Calculated properties

WMoSSe3 (space group P3m1) was studied in PBE+D3(BJ), where its lattice parameter a equals 3.247 Å, its unit cell dimension c equals 12.58 Å, its crystallographic density D_x equals 7.934 g/cm³, its average nearest-neighbour interatomic distance equals 2.491 Å, its shortest S–neighbor distance in the first coordination shell equals 2.412 Å and its d_max from S to its first coordination shell equals 2.412 Å.
InBN2 (space group R3m, rhombohedral) was studied in DFT (PBE), where its lattice parameter a equals 3.091 Å, its unit cell dimension c equals 15.61 Å, its crystallographic density D_x equals 5.923 g/cm³, its average nearest-neighbour interatomic distance equals 1.713 Å, its shortest In–neighbor distance in the first coordination shell equals 2.086 Å and its d_max from In to its first coordination shell equals 2.137 Å.
Within DFT (PBE), α-Si3N4 (space group P31c, trigonal) (biaxially strained by -0.5% in the (0001) plane) is found to have a lattice parameter a of 7.772 Å, a unit cell dimension c of 5.678 Å, a crystallographic density D_x of 3.137 g/cm³, an average nearest-neighbour interatomic distance of 1.736 Å, a shortest N–neighbor distance in the first coordination shell of 1.731 Å and a d_max from N to its first coordination shell of 1.759 Å. Experiment gives unstrained Si3N4 (α, P31c) a = 7.759, c = 5.613 Å and a density of 3.19 g/cm³ (powder, X-ray density, X-ray diffraction).
beta-GaAlO3 (space group C2/m, monoclinic) (biaxially strained by +2.4% in the (010) plane) was studied in DFT (PBE), where its lattice parameter a equals 12.57 Å, its lattice parameter b equals 2.989 Å, its unit cell dimension c equals 5.899 Å, its crystallographic density D_x equals 4.459 g/cm³, its average nearest-neighbour interatomic distance equals 1.835 Å and its shortest Al–neighbor distance in the first coordination shell equals 1.780 Å.
Within r2SCAN+rVV10, Ge2SbInTe5 (space group P3m1, trigonal) (biaxially strained by +2.4% in the (0001) plane) is found to have a lattice parameter a of 4.340 Å, a unit cell dimension c of 33.08 Å, a crystallographic density D_x of 6.277 g/cm³, an average nearest-neighbour interatomic distance of 2.939 Å, a shortest Sb–neighbor distance in the first coordination shell of 2.989 Å and a d_max from Sb to its first coordination shell of 3.244 Å. As measured, unstrained Ge2SbInTe5 (trigonal, P-3m1) has a density of 6.4356 g/cm³ (X-ray density from lattice parameters).
Within DFT (PBE), TiSiO4 (space group Cmmm, orthorhombic) (-1.5% uniaxial strain parallel to [100]) is found to have a lattice parameter a of 6.201 Å, a lattice parameter b of 6.353 Å, a unit cell dimension c of 2.823 Å, a crystallographic density D_x of 4.179 g/cm³, an average nearest-neighbour interatomic distance of 1.828 Å and a shortest Ti–neighbor distance in the first coordination shell of 1.922 Å.
Within PBE+D3(BJ), Al3B5N4P4 (space group Cm, monoclinic) (-3% uniaxial strain parallel to [100]) is found to have a lattice parameter a of 12.01 Å, a lattice parameter b of 2.809 Å, a unit cell dimension c of 11.19 Å, a crystallographic density D_x of 2.856 g/cm³, an average nearest-neighbour interatomic distance of 1.708 Å and a shortest Al–neighbor distance in the first coordination shell of 1.862 Å.
CoCu2 (space group I4/mmm, tetragonal) was studied in DFT (PBEsol), where its lattice parameter a equals 2.452 Å, its unit cell dimension c equals 11.02 Å, its crystallographic density D_x equals 9.329 g/cm³, its average nearest-neighbour interatomic distance equals 2.452 Å, its shortest Co–neighbor distance in the first coordination shell equals 2.452 Å and its d_max from Co to its first coordination shell equals 2.515 Å.
Within DFT (PBEsol), shandite-type Ni3Sn2S2 (space group R-3m, rhombohedral) (at p = 20 GPa) is found to have a lattice parameter a of 5.100 Å, a unit cell dimension c of 12.66 Å, a crystallographic density D_x of 8.345 g/cm³, an average nearest-neighbour interatomic distance of 2.262 Å, a shortest S–neighbor distance in the first coordination shell of 2.143 Å and a d_max from S to its first coordination shell of 2.143 Å. In experiments on Ni3Sn2S2 (R-3m) at ambient pressure, a = 5.459, c = 13.169 Å (diffraction). In experiments on Ni3Sn2S2 (rhombohedral, R-3m) at ambient pressure, the density is 6.97 g/cm³ (calculated from X-ray cell).
Within DFT (PBE), Pb2BiTaO6 (space group Amm2, orthorhombic) (biaxially strained by +0.8% in the (001) plane) is found to have a lattice parameter a of 8.175 Å, a lattice parameter b of 6.445 Å, a unit cell dimension c of 6.794 Å, a crystallographic density D_x of 8.354 g/cm³, an average nearest-neighbour interatomic distance of 2.084 Å and a shortest Ta–neighbor distance in the first coordination shell of 1.847 Å.
Within DFT (r2SCAN), ordered Mg0.2Zn0.8O (space group R-3m, rhombohedral) is found to have a lattice parameter a of 3.014 Å, a unit cell dimension c of 36.88 Å, a crystallographic density D_x of 6.279 g/cm³, an average nearest-neighbour interatomic distance of 2.125 Å, a shortest Zn–neighbor distance in the first coordination shell of 2.135 Å and a d_max from Zn to its first coordination shell of 2.145 Å.
Within DFT (PBEsol), Ti2SiO6 (space group C2, monoclinic) (-2% uniaxial strain parallel to [001]) is found to have a lattice parameter a of 9.116 Å, a lattice parameter b of 5.583 Å, a unit cell dimension c of 5.817 Å, a crystallographic density D_x of 2.467 g/cm³, an average nearest-neighbour interatomic distance of 1.712 Å and a shortest Ti–neighbor distance in the first coordination shell of 1.801 Å.